At the r2SCAN level, ordered Cd0.2Hg0.8S0.2Te0.8 (space group No. 44) (remark: without LO-TO splitting) shows a highest-frequency Γ mode without LO–TO splitting of 228 cm⁻¹.
At the HSE06 level, HgAgNaGeSSe3 (space group No. 1) (remark: without LO-TO splitting) shows a highest-frequency Γ mode without LO–TO splitting of 368 cm⁻¹.
According to PBEsol, PdCo5 (space group No. 164) (pressurized to 10 GPa) (remark: without LO-TO splitting) has a highest-frequency Γ mode without LO–TO splitting of 307 cm⁻¹.
According to PBEsol, ordered LiCd0.5Zn0.5P (space group No. 160) (remark: without LO-TO splitting) has a highest-frequency Γ mode without LO–TO splitting of 393 cm⁻¹.
According to PBEsol, HgSe (space group P3221) (-2.25% uniaxial strain along [1-100], other dimensions held) (remark: without LO-TO splitting) has a highest-frequency Γ mode without LO–TO splitting of 210 cm⁻¹. Experimentally, unstrained HgSe (F-43m) has a highest zone-centre phonon of 133 cm⁻¹ (90 K, Raman scattering).
According to PBEsol, ZnRbAs (space group No. 194) (lattice parameters set to KZnAs values) (remark: without LO-TO splitting) has a highest-frequency Γ mode without LO–TO splitting of 247 cm⁻¹.
According to rVV10, Bi2BaO4 (space group No. 166) (remark: without LO-TO splitting) has a highest-frequency Γ mode without LO–TO splitting of 633 cm⁻¹.
At the HSE06 level, PtCo3N (space group No. 221) (-2% (001) biaxial strain) (remark: without LO-TO splitting) shows a highest-frequency Γ mode without LO–TO splitting of 731 cm⁻¹.
According to vdW-DF-cx, ordered Mg0.25Zn0.75Se0.5Te0.5 (space group No. 156) (-3.6% (0001) biaxial strain) (remark: without LO-TO splitting) has a highest-frequency Γ mode without LO–TO splitting of 322 cm⁻¹.
According to rev-vdW-DF2, Sc2Se3 (scandium sesquiselenide) (space group No. 166) (remark: without LO-TO splitting) has a highest-frequency Γ mode without LO–TO splitting of 288 cm⁻¹.
At the r2SCAN level, Al6Ga3ZrHf2 (space group No. 69) (pressurized to 6 GPa) (remark: without LO-TO splitting) shows a highest-frequency Γ mode without LO–TO splitting of 368 cm⁻¹.
At the PBEsol level, Lu3C (space group No. 71) (remark: without LO-TO splitting) shows a highest-frequency Γ mode without LO–TO splitting of 405 cm⁻¹.